{"formula": "CuMg3O4", "sg": "Pm-3m", "xc": "PBEsol", "Voigt-Reuss-Hill Poisson ratio ν_VRH": 0.240, "aggregate compressional wave velocity VP [km s⁻¹]": 8.394, "transverse acoustic velocity vT in polycrystalline form [km s⁻¹]": 4.912, "θD from elastic constants [K]": 772.5}
{"formula": "rock salt potassium bromide", "xc": "PBEsol", "Voigt-Reuss-Hill Poisson ratio ν_VRH": 0.276, "aggregate compressional wave velocity VP [km s⁻¹]": 3.064, "transverse acoustic velocity vT in polycrystalline form [km s⁻¹]": 1.706, "θD from elastic constants [K]": 172.7, "measured": "Poisson's ratio = 0.275 (rock salt, 300 K, Hill average of single-crystal constants, ultrasonic pulse), longitudinal speed of sound = 3.08 km/s (298 K), transverse speed of sound = 1.696 km/s (rock salt, single crystal, 300 K, Hill average of single-crystal constants, ultrasonic pulse), Debye temperature = 174 K (near absolute zero)"}
{"formula": "CSiO4", "sg": "F-43m", "xc": "PBE", "Voigt-Reuss-Hill Poisson ratio ν_VRH": 0.328, "aggregate compressional wave velocity VP [km s⁻¹]": 11.31, "transverse acoustic velocity vT in polycrystalline form [km s⁻¹]": 5.722, "θD from elastic constants [K]": 800.7}
{"formula": "ZrC (zirconium monocarbide)", "sg": "Fm-3m", "case": "at the lattice parameters of NbC", "xc": "PBEsol", "Voigt-Reuss-Hill Poisson ratio ν_VRH": 0.264, "aggregate compressional wave velocity VP [km s⁻¹]": 9.572, "transverse acoustic velocity vT in polycrystalline form [km s⁻¹]": 5.422, "θD from elastic constants [K]": 807.1, "measured": "unstrained ZrC (NaCl type, Fm-3m): Debye temperature = 649 K (calorimetric); unstrained ZrC (cubic, Fm-3m): Poisson's ratio = 0.196 (293 K, polycrystal average from single-crystal data)"}
{"formula": "ScN (scandium mononitride)", "sg": "Fm-3m", "case": "at the lattice parameters of InN", "xc": "PBE", "Voigt-Reuss-Hill Poisson ratio ν_VRH": 0.153, "aggregate compressional wave velocity VP [km s⁻¹]": 8.219, "transverse acoustic velocity vT in polycrystalline form [km s⁻¹]": 5.261, "θD from elastic constants [K]": 731.0, "measured": "unstrained ScN (Fm-3m): Debye temperature = 721 K"}
{"formula": "inverse perovskite lithium barium hydride", "xc": "LDA", "Voigt-Reuss-Hill Poisson ratio ν_VRH": 0.123, "aggregate compressional wave velocity VP [km s⁻¹]": 5.080, "transverse acoustic velocity vT in polycrystalline form [km s⁻¹]": 3.329, "θD from elastic constants [K]": 476.1}
{"formula": "PdIr3", "sg": "Pm-3m", "case": "at the lattice parameters of Ni3Pd", "xc": "PBEsol", "Voigt-Reuss-Hill Poisson ratio ν_VRH": 0.326, "aggregate compressional wave velocity VP [km s⁻¹]": 7.244, "transverse acoustic velocity vT in polycrystalline form [km s⁻¹]": 3.678, "θD from elastic constants [K]": 543.1}
{"formula": "half-Heusler SnNiTh", "xc": "PBEsol", "Voigt-Reuss-Hill Poisson ratio ν_VRH": 0.294, "aggregate compressional wave velocity VP [km s⁻¹]": 4.252, "transverse acoustic velocity vT in polycrystalline form [km s⁻¹]": 2.295, "θD from elastic constants [K]": 268.8}
{"formula": "TaTi3C4", "sg": "Pm-3m", "xc": "PBEsol", "Voigt-Reuss-Hill Poisson ratio ν_VRH": 0.207, "aggregate compressional wave velocity VP [km s⁻¹]": 8.747, "transverse acoustic velocity vT in polycrystalline form [km s⁻¹]": 5.319, "θD from elastic constants [K]": 805.8}
{"formula": "L12 In3Y", "xc": "PBEsol", "Voigt-Reuss-Hill Poisson ratio ν_VRH": 0.294, "aggregate compressional wave velocity VP [km s⁻¹]": 3.723, "transverse acoustic velocity vT in polycrystalline form [km s⁻¹]": 2.010, "θD from elastic constants [K]": 232.0}
{"formula": "Mg (magnesium metal)", "sg": "Im-3m", "xc": "r²SCAN+D3(BJ)", "Voigt-Reuss-Hill Poisson ratio ν_VRH": 0.356, "measured": "Mg (hcp, P63/mmc): Poisson's ratio = 0.28"}
{"formula": "double perovskite Ba2YBiO6", "sg": "Fm-3m", "xc": "r2SCAN", "Voigt-Reuss-Hill Poisson ratio ν_VRH": 0.254, "aggregate compressional wave velocity VP [km s⁻¹]": 5.737, "transverse acoustic velocity vT in polycrystalline form [km s⁻¹]": 3.296, "θD from elastic constants [K]": 432.9}
{"formula": "zinc-blende AlP", "sg": "F-43m", "xc": "PBE", "Voigt-Reuss-Hill Poisson ratio ν_VRH": 0.257, "empirically estimated Vickers hardness [GPa]": 7.154, "aggregate compressional wave velocity VP [km s⁻¹]": 7.923, "transverse acoustic velocity vT in polycrystalline form [km s⁻¹]": 4.529, "θD from elastic constants [K]": 544.5, "measured": "microindentation hardness = 5.5 GPa, Debye temperature = 687 K (300 K)"}
{"formula": "V2W", "sg": "Fd-3m", "case": "at the lattice parameters of TaV2", "xc": "PBE", "Voigt-Reuss-Hill Poisson ratio ν_VRH": 0.302, "aggregate compressional wave velocity VP [km s⁻¹]": 5.296, "transverse acoustic velocity vT in polycrystalline form [km s⁻¹]": 2.823, "θD from elastic constants [K]": 379.7}
{"formula": "GaCd3C", "sg": "Pm-3m", "xc": "LDA", "Voigt-Reuss-Hill Poisson ratio ν_VRH": 0.420, "aggregate compressional wave velocity VP [km s⁻¹]": 3.634, "transverse acoustic velocity vT in polycrystalline form [km s⁻¹]": 1.348, "θD from elastic constants [K]": 172.3}
{"formula": "GaP (gallium(III) phosphide)", "xc": "PBE+D3(BJ)", "Voigt-Reuss-Hill Poisson ratio ν_VRH": 0.238, "empirically estimated Vickers hardness [GPa]": 7.992, "aggregate compressional wave velocity VP [km s⁻¹]": 6.092, "transverse acoustic velocity vT in polycrystalline form [km s⁻¹]": 3.574, "θD from elastic constants [K]": 433.3, "measured": "Poisson's ratio = 0.31 (single crystal), Knoop hardness = 8.34 GPa, longitudinal speed of sound = 6.32 km/s (298 K), transverse speed of sound = 3.75 km/s, Debye temperature = 436 K (calorimetric, low-temperature limit)"}